## HfLi<sub>2</sub>Na<sub>2</sub>O<sub>4</sub> (C2/m, No. 12)
DFT-PBEsol results
remark: without LO-TO splitting
highest zone-center phonon: 632 cm⁻¹

## Cu<sub>2</sub>S<sub>2</sub>SiTe<sub>2</sub>Zn (C2, No. 5)
DFT-PBEsol results
remark: without LO-TO splitting
highest zone-center phonon: 453 cm⁻¹

## CdSe<sub>2</sub>Sn (P6<sub>3</sub>mc, No. 186)
r2SCAN+rVV10 results
remark: without LO-TO splitting
highest zone-center phonon: 218 cm⁻¹

## LaIrP (I41md)
DFT (r2SCAN) results
remark: without LO-TO splitting
highest zone-center phonon: 332 cm⁻¹

## zinc-blende gallium(III) antimonide (F-43m, No. 216), -1.5% biaxial strain in the (110) plane
DFT (r2SCAN) results
remark: without LO-TO splitting
highest zone-center phonon: 232 cm⁻¹
expt.: GaSb (F-43m): highest zone-centre phonon = 226 cm⁻¹ (by Raman scattering, on a bulk sample)

## CoF<sub>6</sub>Pt (R-3, No. 148), +1.6% biaxial strain in the (10-10) plane, other dimensions held
DFT (r2SCAN) results
remark: without LO-TO splitting
highest zone-center phonon: 554 cm⁻¹

## In<sub>2</sub>Si (C2/m, No. 12)
PET-OMAD-S (machine-learned potential) results
remark: without LO-TO splitting
highest zone-center phonon: 331 cm⁻¹

## RbMg4P2As (P4/mmm)
PET-OMat-S (machine-learned potential) results
remark: without LO-TO splitting
highest zone-center phonon: 339 cm⁻¹

## MgSc<sub>8</sub>ZnZr<sub>2</sub> (I4/mmm, No. 139)
MACE-MPA-0 (machine-learned potential) results
remark: without LO-TO splitting
highest zone-center phonon: 260 cm⁻¹

## Cu<sub>2</sub>GaMg (P4/mmm, No. 123)
hybrid DFT (HSE06) results
remark: without LO-TO splitting
highest zone-center phonon: 287 cm⁻¹

## RhTa<sub>3</sub> (Fm-3m, No. 225)
DFT-PBEsol results
remark: without LO-TO splitting
highest zone-center phonon: 189 cm⁻¹

## NaPCO (R-3)
DFT (r2SCAN) results
remark: without LO-TO splitting
highest zone-center phonon: 1104 cm⁻¹

## PdNi2Ge4 (R-3m), +4.5% biaxial strain in the (0001) plane
DFT-PBEsol results
remark: without LO-TO splitting
highest zone-center phonon: 270 cm⁻¹

## GePb<sub>5</sub>Sn<sub>2</sub> (Cmm2, No. 35), +3% biaxial strain in the (001) plane
PET-OMAD-S (machine-learned potential) results
remark: without LO-TO splitting
highest zone-center phonon: 179 cm⁻¹

## Mg3Cd2HgS6 (P3m1)
DFT-PBEsol results
remark: without LO-TO splitting
highest zone-center phonon: 384 cm⁻¹

## chalcostibite copper antimony disulphide, -1.6% uniaxial strain along [010]
DFT (r2SCAN) results
remark: without LO-TO splitting
highest zone-center phonon: 345 cm⁻¹
expt.: CuSbS2 (orthorhombic chalcostibite, Pnma): highest zone-centre phonon = 332 cm⁻¹ (film, Raman spectroscopy)

## AuSb (Cmcm, No. 63)
DFT-PBEsol results
remark: without LO-TO splitting
highest zone-center phonon: 164 cm⁻¹

## Ge<sub>4</sub>SSe<sub>2</sub>Te (Cmmm, No. 65)
DFT-PBEsol results
remark: without LO-TO splitting
highest zone-center phonon: 181 cm⁻¹

## rhombohedral perovskite potassium metaniobate
DFT-PBEsol results
remark: without LO-TO splitting
highest zone-center phonon: 566 cm⁻¹
expt.: highest zone-centre phonon = 600 cm⁻¹ (A1(TO) frequency)

## CdPbSe<sub>2</sub> (Pmc2<sub>1</sub>, No. 26)
HSE12s results
remark: without LO-TO splitting
highest zone-center phonon: 191 cm⁻¹

## monoclinic indium orthotantalate, +1% biaxial strain in the (001) plane
hybrid DFT (HSE06) results
remark: without LO-TO splitting
highest zone-center phonon: 819 cm⁻¹
expt.: unstrained InTaO4 (P2/c): highest zone-centre phonon = 829 cm⁻¹ (powder, Raman scattering)

## BiIn<sub>4</sub>Sb<sub>3</sub> (I4mm, No. 107), at 2 GPa
DFT (r2SCAN) results
remark: without LO-TO splitting
highest zone-center phonon: 158 cm⁻¹

## Cd<sub>2</sub>Hg<sub>2</sub>SeTe<sub>3</sub> (P3m1, No. 156)
Stillinger-Weber (force field) results
remark: without LO-TO splitting
highest zone-center phonon: 204 cm⁻¹

## Tl2H2I3Br (Fmm2)
DFT-PBEsol results
remark: without LO-TO splitting
highest zone-center phonon: 1127 cm⁻¹